With hybrid DFT (HSE06), we obtain for InAu₂Sb (space group R-3m) a density of states within about 0.2 eV of the Fermi level of 0.383 states/eV per atom and a mean Fermi velocity of 12.53 10⁵ m/s.

Calculations on RhPt₂Sn (space group P4/mmm) with hybrid DFT (HSE06) yield a density of states within about 0.2 eV of the Fermi level of 0.497 states/eV per atom, a mean Fermi velocity of 3.544 10⁵ m/s, a shear modulus (Hill average) of 94.46 GPa, a Young's modulus (Hill average) of 249.5 GPa, an elastic constant C11 of 341.0 GPa and an elastic constant C12 of 181.5 GPa.

Calculations on LaInAlGe2 (space group P3m1) (on the lattice of SrInAlGe2) with DFT-PBEsol yield a density of states within about 0.2 eV of the Fermi level of 0.464 states/eV per atom, a Drude plasma energy (mean over directions) of 4.030 eV, a Drude plasma energy (along c) of 2.903 eV, a resistivity times mean free path, ρλ (mean over directions) of 18.18 10⁻¹⁶ Ω m², a resistivity times mean free path, ρλ (in the basal plane) of 14.94 10⁻¹⁶ Ω m² and a resistivity times mean free path, ρλ (along c) of 32.19 10⁻¹⁶ Ω m².

Calculations on YPd₂Al₃ (space group P6/mmm) with DFT-PBEsol yield a density of states within about 0.2 eV of the Fermi level of 0.399 states/eV per atom, a shear modulus (Hill average) of 70.91 GPa, a Young's modulus (Hill average) of 178.6 GPa, an elastic constant C11 of 202.0 GPa, an elastic constant C12 of 70.87 GPa and an elastic constant C13 of 78.53 GPa.

With optB86b-vdW, we obtain for Ni₂AgAl₃ (space group Cmmm) a density of states within about 0.2 eV of the Fermi level of 0.306 states/eV per atom.

Calculations on HfSi₄C₃Ge₂ (space group Cm) with DFT (r2SCAN) yield a density of states within about 0.2 eV of the Fermi level of 0.167 states/eV per atom.

With r²SCAN+D3(BJ), we obtain for 2H-niobium disulphide (shear strain of +2.25% between the [1-100] and [0001] directions) a density of states within about 0.2 eV of the Fermi level of 0.888 states/eV per atom, an energy relative to the unstrained cell of 0.482 meV/atom and a shear stress of 0.348 GPa.

With DFT (LDA), we obtain for Ga₃NPSb (space group P3m1) (pressure: 8 GPa) (remark: doubtful) a density of states within about 0.2 eV of the Fermi level of 0.215 states/eV per atom.

With DFT (LDA), we obtain for yttrium monotelluride (space group P4/nmm) (lattice fixed to that of ScTe) a density of states within about 0.2 eV of the Fermi level of 0.424 states/eV per atom and a mean Fermi velocity of 6.382 10⁵ m/s.

With r²SCAN+D3(BJ), we obtain for TaWS3Te (space group P3m1) (+3% uniaxial strain along [1-100], other dimensions held) a density of states within about 0.2 eV of the Fermi level of 0.432 states/eV per atom, an energy relative to the unstrained cell of 11.12 meV/atom and a uniaxial stress, positive in tension of 5.634 GPa.

Calculations on Sc₆O (space group P-31m) (-1.5% axial strain in the [0001] direction) with r²SCAN+D3(BJ)-ATM yield a density of states within about 0.2 eV of the Fermi level of 1.387 states/eV per atom, an energy relative to the unstrained cell of 1.594 meV/atom and a uniaxial stress, positive in tension of -1.846 GPa.

With DFT (r2SCAN), we obtain for MgLaCuZn (space group F-43m) (on the lattice of MgScCuZn) a density of states within about 0.2 eV of the Fermi level of 0.331 states/eV per atom, a mean Fermi velocity of 5.241 10⁵ m/s, a Drude plasma energy (mean over directions) of 3.937 eV and a resistivity times mean free path, ρλ (mean over directions) of 18.84 10⁻¹⁶ Ω m².

Calculations on Zr2CuB2 (space group Cmmm) with TM yield a density of states within about 0.2 eV of the Fermi level of 0.486 states/eV per atom.

Calculations on YLu₃Sb₂Se₂ (space group Cm) (lattice fixed to that of YLu₃Sb₂Te₂) with DFT (r2SCAN) yield a density of states within about 0.2 eV of the Fermi level of 0.423 states/eV per atom.

With AM05, we obtain for Cu₂Al (space group Cmcm) a density of states within about 0.2 eV of the Fermi level of 0.290 states/eV per atom.

Calculations on Sc2SiSe (space group P4/mmm) with HISS+SOC yield a density of states within about 0.2 eV of the Fermi level of 0.141 states/eV per atom.

With AM05, we obtain for TaNi₅Al₄ (space group P4/mmm) a density of states within about 0.2 eV of the Fermi level of 0.549 states/eV per atom.

With OFR2, we obtain for ZrRuCu2 (space group P4/mmm) a density of states within about 0.2 eV of the Fermi level of 0.211 states/eV per atom and a mean Fermi velocity of 4.284 10⁵ m/s.

With DFT (LDA), we obtain for V₂W₂C₃ (space group Imm2) a density of states within about 0.2 eV of the Fermi level of 0.571 states/eV per atom.

Calculations on Zn2GaAl (space group C2/m) with PBEsol+D3 yield a density of states within about 0.2 eV of the Fermi level of 0.310 states/eV per atom and a mean Fermi velocity of 13.43 10⁵ m/s.

Calculations on zinc blende nickel mononitride with r²SCAN+rVV10 yield a density of states within about 0.2 eV of the Fermi level of 0.865 states/eV per atom and a mean Fermi velocity of 5.121 10⁵ m/s.

With DFT-PBEsol, we obtain for iron monoboride (space group Cmcm) (shear strain of +4.5% between the [100] and [001] directions) a density of states within about 0.2 eV of the Fermi level of 0.806 states/eV per atom, a mean Fermi velocity of 2.478 10⁵ m/s, a spin polarisation near the Fermi level of -55.84 %, a largest spin moment on one atom of 1.163 μB, an energy relative to the unstrained cell of 11.08 meV/atom and a shear stress of 10.20 GPa. Experiment gives unstrained FeB (Pnma) an ordered moment of 1.1 μB (for Fe, 4 K, magnetisation).

With DFT (LDA), we obtain for HfV₃Ga₂C₂ (space group P3m1) (lattice fixed to that of HfV₃Al₂C₂) a density of states within about 0.2 eV of the Fermi level of 0.501 states/eV per atom.

Calculations on LaAuGe2 (space group R-3m) with DFT (LDA) yield a density of states within about 0.2 eV of the Fermi level of 0.236 states/eV per atom and a mean Fermi velocity of 5.523 10⁵ m/s.

With PBEsol+SOC, we obtain for Mo₄CuGa (space group I422) a density of states within about 0.2 eV of the Fermi level of 0.671 states/eV per atom.

Calculations on Li7P (space group Fm-3m) with DFT (r2SCAN) yield a density of states within about 0.2 eV of the Fermi level of 0.371 states/eV per atom.

With DFT (r2SCAN), we obtain for CuCoPd2As2 (space group P-4m2) a density of states within about 0.2 eV of the Fermi level of 0.518 states/eV per atom, a spin polarisation near the Fermi level of 25.87 % and a largest spin moment on one atom of 1.116 μB.

Calculations on rock-salt ZrN (space group Fm-3m) (+3% uniaxial strain along [111]) with DFT-PBEsol yield a density of states within about 0.2 eV of the Fermi level of 0.327 states/eV per atom, a mean Fermi velocity of 9.924 10⁵ m/s, a Drude plasma energy (mean over directions) of 8.615 eV, a Drude plasma energy (in the basal plane) of 8.658 eV, a Drude plasma energy (along c) of 8.530 eV and a resistivity times mean free path, ρλ (mean over directions) of 6.923 10⁻¹⁶ Ω m². Experimentally, ZrN (Fm-3m) has a plasma energy of 7.66 eV (film, 295 K, Drude-Lorentz fit to published optical spectra), a plasma energy of 8.07 eV (film, 295 K, Drude-Lorentz fit to published optical spectra) and a plasma energy of 8.07 eV (at room temperature, by spectroscopic ellipsometry, on an epitaxial film).

With DFT-PBEsol, we obtain for Zr6InAl (space group Pm-3) a density of states within about 0.2 eV of the Fermi level of 1.187 states/eV per atom, a shear modulus (Hill average) of 51.79 GPa, a Young's modulus (Hill average) of 133.5 GPa, an elastic constant C11 of 196.2 GPa, an elastic constant C12 of 60.11 GPa and an elastic constant C44 of 43.11 GPa.

With DFT-PBEsol, we obtain for Mo2SiGe3 (space group C2) a density of states within about 0.2 eV of the Fermi level of 0.349 states/eV per atom, a shear modulus (Hill average) of 90.54 GPa, a Young's modulus (Hill average) of 233.2 GPa, a Drude plasma energy (mean over directions) of 2.551 eV, a resistivity times mean free path, ρλ (mean over directions) of 28.98 10⁻¹⁶ Ω m² and a Poisson's ratio (Hill average) of 0.288.

Calculations on WTiSi₃C₅ (space group P3m1) (-2.4% axial strain in the [11-20] direction) with DFT-PBEsol (remark: doubtful: the cells may differ in a second way, such as a distortion that only some of them made, so their differences needn't come from the stated change) yield a density of states within about 0.2 eV of the Fermi level of 0.250 states/eV per atom, an energy relative to the unstrained cell of 3.415 meV/atom and a uniaxial stress, positive in tension of -7.018 GPa.

Calculations on Hg₂MgSe₂Te (space group Immm) with DFT (r2SCAN) yield a density of states within about 0.2 eV of the Fermi level of 0.334 states/eV per atom.